crystal & space group & case & method & remark & result & measured \\
\hline
ordered InCl$_{0.5}$Br$_{0.5}$ & No. 38 & - & vdW-DF-cx & - & calculated bandgap energy 1.12 eV & - \\
4H-CdI2 & P63mc & - & r2SCAN+D3(BJ) & - & calculated bandgap energy 2.65 eV & band gap = 3.47 eV (an indirect gap, at an unstated temperature, from the absorption edge) \\
Ni$_{5}$Ir$_{2}$CoSi$_{8}$ & No. 6 & - & MACE-MPA-0 (machine-learned potential) & - & formation energy -0.55 eV/atom & - \\
PbMgSSe & No. 160 & Cl substitutional on S, 1 in 7 & PBE & - & substitutional energy 0.28 eV & - \\
TaWS3Se & P3m1 & As substituting for Se, 1 in 4 & r2SCAN+D3(BJ) & - & substitutional energy 1.65 eV & - \\
ordered CdSe$_{0.75}$S$_{0.25}$ & No. 215 & - & PBE & - & density ρ 5.168 g/cm3; average nearest-neighbor distance ⟨d$_{NN}$⟩ 2.625 Å; cell parameter a 6.135 Å; Se–neighbour distance averaged over the 4 closest atoms 2.679 Å; S–neighbour distance averaged over the 4 closest atoms 2.593 Å & - \\
ZrWGe2Si2 & Amm2 & - & r2SCAN+D3(BJ) & doubtful: it includes the strain energy of another functional's geometry & formation energy -0.19 eV/atom & - \\
Ru$_{2}$B$_{3}$(10$\bar{1}$0) surface & No. 194 & 10.0 Å film & PBE & - & calculated bandgap energy 0.00 eV & - \\
BiSbTe$_{3}$ & No. 10 & ultrathin sheet, 1 layer & PET-OMat-S+D3(BJ) (machine-learned potential) & - & cleavage energy E$_{cl}$ 0.39 J m-2 & - \\
1T-titanium diselenide & - & ultrathin sheet, 2 layers & SCAN & - & workfunction 5.47 eV & - \\
rutile vanadium dioxide(100) surface & - & 9.2 Å film & r²SCAN & - & density of states within about 0.2 eV of the Fermi energy 0.335 states/eV per atom; spin polarization P close to the Fermi level 100 %; largest local magnetic moment (spin contribution) 1.137 μB & - \\
ordered Hf$_{0.2}$Ti$_{0.8}$N & No. 166 & - & r2SCAN+D3(BJ)-ATM & - & density of states within about 0.4 eV of the Fermi energy 0.390 states/eV per atom & - \\